Calculated properties

Crystal & Symmetry & experiment & Theory & Volume [Å³/atom] \\
\hline
tetragonal Li$_2$ClF & P4/mmm, No. 123 & - & r2SCAN+D3(BJ) & 12.5 \\
inverse spinel cadmium stannate & Imma, No. 74 & Cd2SnO4 (Pbam): volume = 12.51 Å³/atom (diffraction) & PBEsol & 14.1 \\
tetragonal SnSiO$_4$ & I4$_1$md, No. 109 & - & PBE+D3(BJ) & 10.2 \\
hexagonal gallium(II) sulfide & - & volume = 21.57 Å³/atom (diffraction) & r2SCAN+D3(BJ) & 21.6 \\
SnHf2TiO8 & P3m1 & - & PBEsol & 28.1 \\
Sn2PbSi & P21/m & - & PET-MAD-S 1.6 (machine-learned potential) & 32.7 \\
monoclinic InGaSe$_2$ & Cm, No. 8 & - & PBE+D3(BJ) & 26.7 \\
WC-type chromium monocarbide & - & - & PBEsol & 8.1 \\
Ba2SiGe3 & Imm2 & - & PET-MAD-S 1.6 (machine-learned potential) & 27.4 \\
TaWMo2Si8 & Cmm2 & - & PBEsol & 13.6 \\
monoclinic Sc$_3$AlN$_4$ & C2/m, No. 12 & - & PBEsol & 10.5 \\
monoclinic Cd$_2$Al$_3$GaSe$_8$ & C2, No. 5 & - & r2SCAN & 26.0 \\
PtCu3 & C2/m & - & PET-MAD-S 1.6 (machine-learned potential) & 12.6 \\
cubic Al$_4$AsN$_3$ & Pm-3m, No. 221 & - & LDA & 10.7 \\
hexagonal HfN (hafnium nitride) & P6$_3$/mmc, No. 194 & HfN (Fm-3m): volume = 11.53 Å³/atom (diffraction) & PBE & 11.7 \\
monoclinic ZrHfO$_4$ & P2$_1$/m, No. 11 & - & PBEsol & 11.5 \\